Calculated properties

formula & symmetry & case & functional & calculated band gap [eV] & experiment \\
\hline
Ti$_{2}$HfN$_{2}$ & Immm, orthorhombic & - & HSE06 & 0.00 & - \\
SnHfSSe$_{3}$ & P3m1, trigonal & at 1 GPa & CAM-B3LYP & 3.47 & - \\
OsCaBaO$_{6}$ & P3, trigonal & - & HSE06 & 2.20 & - \\
Ga$_{4}$Pt$_{3}$Ca & P4/mmm, tetragonal & - & LDA & 0.00 & - \\
Al$_{3}$BP$_{3}$Sb & Amm2, orthorhombic & - & evGW0@PBEsol & 1.34 & - \\
Al$_{2}$InScN$_{4}$ & C2/m, monoclinic & at 4 GPa & optB88-vdW & 1.96 & - \\
cubic cesium sodium iron chloride & - & +0.75% shear strain between [001] and [110] & HSE06 & 3.11 & unstrained Cs2NaFeCl6 (cubic ordered double perovskite, Fm-3m): band gap = 2.48 eV (single crystal, 90 K, optical absorption) \\
ZnBeSeTe & P3m1, trigonal & at 0.5 GPa & HSE06 & 2.33 & - \\
TlRb$_{2}$NaF$_{6}$ & R$\bar{3}$, rhombohedral & -2.25% biaxial strain in the (0001) plane, other dimensions held & HSE06 & 5.80 & - \\
ZrPd2Ga & P63/mmc & - & r²SCAN & 0.00 & - \\
CuPt$_{2}$ & I4/mmm, tetragonal & - & HISS & 0.00 & - \\
delafossite AgAlO2 & R-3m & at 3 GPa & vdW-DF & 1.39 & AgAlO2 (R-3m) at ambient pressure: optical gap = 3.6 eV (powder, diffuse reflectance) \\